Q: What does LDA give for TiNbCo6 (space group P4/mmm) (remark: doubtful: it includes the strain energy of another functional's geometry)?
A: The formation energy is -0.31 eV/atom.

Task: estimate the PBEsol result for Pb2HfTiO6 (space group P4/mmm).
Answer: mean atomic volume 13.1 Å3/atom

Q: What does PBEsol give for ilmenite-type LiNbO3 (space group R-3) (at 12 GPa)?
A: The mean atomic volume is 9.9 Å3/atom.
In the lab, LiNbO3 (R-3) at ambient pressure shows a volume of 11.26 Å³/atom (diffraction).

Q: What does PBEsol give for EuMnCoAs2 (space group I-4m2) (+2.4% uniaxial strain along [110])?
A: The magnetic moment is 1.36 μB per atom.

Task: estimate the SevenNet-0 (machine-learned potential) result for TiNiGe2Si2 (space group F222).
Answer: formation energy -0.19 eV/atom

Task: estimate the PET-OMat-S (machine-learned potential) result for a 2D form of SnS.
Answer: in-plane ⟨Y2D⟩ 25.94 N/m

Q: What does SCAN give for Pb5C4Ge (space group R3m) (remark: doubtful: it includes the strain energy of another functional's geometry)?
A: The formation energy is 1.31 eV/atom.

Q: What does vdW-DF give for AsGa2Al5N8 (space group P-42m) (remark: doubtful: the gap is so narrow that the bands may be inverted)?
A: The average electron effective mass is 0.47 m0.

Q: What does LDA give for Zr2AsO (space group R-3m) (at 7.5 gigapascals)?
A: The mean carrier speed at the Fermi energy is 4.818 10⁵ m/s.

Q: What does PBEsol give for Na3AgH4O4 (space group Cm) (-2.25% uniaxial strain along [010])?
A: The longest Ag bond length in the first coordination shell is 2.607 Å.

Task: estimate the PBEsol result for LiGeTaO5 (space group C2/c) (uniaxially strained by +2.4% along [010]) (remark: doubtful).
Answer: direction-averaged hole mass mh (harmonic mean) 3.523 m0

Q: What does LAK give for BaZnPF (space group P4/nmm)?
A: The direction-averaged hole mass mh (harmonic mean) is 0.568 m0.

Task: estimate the r²SCAN result for double perovskite Cs2NaBiF6.
Answer: average electron effective mass 1.47 m0

Task: estimate the LDA result for Cu2CoSnSe4 (space group C2) ((001) biaxial strain, ε = +3%).
Answer: highest spin moment of any atom 1.893 Bohr magnetons

Q: What does r²SCAN give for Y2MnNiO6 (space group P21/c)?
A: The magnetic moment is 0.50 μB per atom.
As measured, Y2MnNiO6 (P21/c) has a saturation moment per atom of 0.497 μB (polycrystal, 5 K, magnetization up to 5 T).

Task: estimate the SevenNet-0 (machine-learned potential) result for Hf2Au3Al3 (space group Amm2).
Answer: softest optical mode frequency at q = 0 (negative if unstable) 27.61 cm-1